compound	symmetry	case	measured	functional	remark	result
AgHgAsS₃	Cc, #9	(001) biaxial strain, ε∥ = +1%, ε⊥ = 0	-	PBE+D3	-	direction-averaged hole mass mh (harmonic mean) 1.246 m_0
GeZrO₃	P4mm, #99	-	-	HSE06@PBE	-	computed direct band gap 3.577 eV
VMnB4	Pmmm	-	-	DFT (PBE)	-	longest Mn bond length in the first coordination shell 2.287 Å
MgZnGe₂O₆	R3, #146	-	-	DFT (PBE)	-	cell volume per atom 9.9 Å^3/atom
In₂AlAs₃	I-4m2, #119	-	-	MS2	-	cell volume per atom 26.3 Å^3/atom
shcherbinaite (V₂O₅)	-	under 1 GPa	V2O5 (Pmmn) at ambient pressure: volume = 12.91 Å³/atom (diffraction)	r²SCAN+D3(BJ)-ATM	-	cell volume per atom 12.3 Å^3/atom
B2 RuAl	Pm-3m, #221	under 12 GPa	-	r2SCAN meta-GGA	without LO-TO splitting	ω_max(Γ) 356 cm^-1
Ge₄SSe₃	Pm, #6	-0.8% (001) biaxial strain	-	rev-vdW-DF2	-	computed direct band gap 0.842 eV
Sn3SSeTe	C2	-	-	PET-OMat-S (machine-learned potential)	-	cell volume per atom 28.8 Å^3/atom
CoCl₂	-	nanosheet, uniaxially strained in-plane by +2%, normal to a shortest lattice vector, remaining dimensions unchanged	-	DFT (PBE)	-	net magnetization 1.00 μ_B/atom
InGaScAlSe6	Cm	-	-	DFT (PBE)	-	mass per unit volume 4.982 g/cm³; mean NN distance 2.546 Å; unit-cell parameter a 17.90 Å; b-axis lattice constant 3.879 Å; c 7.369 Å; conventional-cell β 107.9 deg
TiTaAg₂	P2/m, #10	-	-	EAM (force field)	-	lowest zone-centre optic mode frequency (negative when imaginary) -27.57 cm^-1
hexagonal close-packed Os	-	under 5 GPa	Os (P63/mmc) at ambient pressure: volume = 13.98 Å³/atom (diffraction)	PET-MAD-S 1.6 (machine-learned potential)	-	cell volume per atom 13.9 Å^3/atom
FeTe	-	nanosheet	-	HSE06 hybrid DFT	-	net magnetization 1.43 μ_B/atom
BaMg₂P₂	P-3m1, #164	-	-	RPBE	-	E_form -0.92 eV atom⁻¹
ScNi6AsP3	P-6m2	-2.4% uniaxial strain along [0001]	-	DFT (PBE)	-	average Poisson strain 0.849 %
InAlP2	F-43m	-	-	SevenNet-l3i5 (machine-learned potential)	-	cell volume per atom 23.5 Å^3/atom
diamond (C)	-	+3% (001) biaxial strain	unstrained C (diamond, Fd-3m): smallest direct gap = 7.4 eV (single crystal, 300 K, type IIa, optical)	GW (G₀W₀@PBE)	-	computed direct band gap 6.557 eV
CdCuO₂	P-4m2, #115	-	-	DFT-LDA	-	lowest zone-centre optic mode frequency (negative when imaginary) 144.1 cm^-1
TaMoS2Se2	-	sheet, +2% biaxial strain in its plane	-	MACE-MPA-0 (machine-learned potential)	-	elastic strain energy 8.524 meV per atom; average in-plane stress (tensile positive) 2.089 N/m
Cr3Si-type Nb₃Pt	-	-1% (001) biaxial strain	unstrained Nb3Pt (Pm-3n): volume = 17.16 Å³/atom (diffraction)	r2SCAN meta-GGA	-	cell volume per atom 17.0 Å^3/atom
K₅CuSe₃	P-62m, #189	-	-	PET-OMat-S (machine-learned potential)	-	cell volume per atom 36.4 Å^3/atom
WMoSeSTe₂	P3m1, #156	+1.6% strain along the [11-20] axis, no transverse cell relaxation	-	rev-vdW-DF2	-	computed direct band gap 0.768 eV
HfZr₃O₈	Pmm2, #25	-2% (100) biaxial strain	-	DFT (PBEsol)	-	CBM effective mass 0.75 m_0
Bi₂SeTe₂	-	nanosheet, in-plane uniaxial ε = +1%, ⊥ shortest lattice translation	-	r2SCAN meta-GGA	doubtful	ionisation energy 6.20 eV
Ba₄Ta₂O₉	P6₃/m, #176	+1.2% (0001) biaxial strain	-	DFT (PBEsol)	without LO-TO splitting	ω_max(Γ) 779 cm^-1
Hf₃NbN₄	P4/mmm, #123	-	-	DFT (PBE)	-	E_form -1.55 eV atom⁻¹
GaSe	-	nanosheet	-	PW91	-	CBM depth below vacuum 3.79 eV
L10 NiFe	-	uniaxial strain ε = -0.8% along [001]	-	EAM (force field)	-	elastic strain energy 0.165 meV per atom; uniaxial stress (tension positive) -0.537 GPa
Ge₃Si₃N₈	Cc, #9	[010], [001] shear strain component = +4.5%	-	r2SCAN meta-GGA	-	computed direct band gap 3.947 eV
BaSb2O6	P-31m	+2.4% biaxial strain in the (0001) plane, other dimensions held	-	DFT (PBE)	-	mean NN distance 2.132 Å; shortest Ba–X distance (X in the first shell) 2.791 Å; longest Ba bond length in the first coordination shell 2.791 Å
SnWO₅	I4mm, #107	-	-	DFT-LDA	-	E_form -2.00 eV atom⁻¹